CuTi2Sb3 (P-4m2): calculated and measured properties

Lattice constant a
- lab: 3.924 Å (diffraction)
- calculated, r²SCAN: 3.79 Å

Volume
- lab: 22.18 Å³/atom (diffraction)
- calculated, r²SCAN: 19.75 Å³/atom
- calculated, PET-OMAD-S (machine-learned potential): 19.15 Å³/atom
- calculated, GGA-PBE: 20 Å³/atom
- calculated, LDA: 18.93 Å³/atom
- calculated, r2SCAN+SOC: 19.74 Å³/atom
- calculated, GGA-PBEsol: 19.13 Å³/atom
- calculated, SG4: 19.05 Å³/atom
- calculated, SCAN+rVV10: 19.21 Å³/atom
- calculated, r2SCAN+rVV10: 19.51 Å³/atom
- calculated, HSE: 19.55 Å³/atom
- calculated, WC: 19.19 Å³/atom

Lattice constant c
- lab: 8.645 Å (diffraction)
- calculated, r²SCAN: 8.253 Å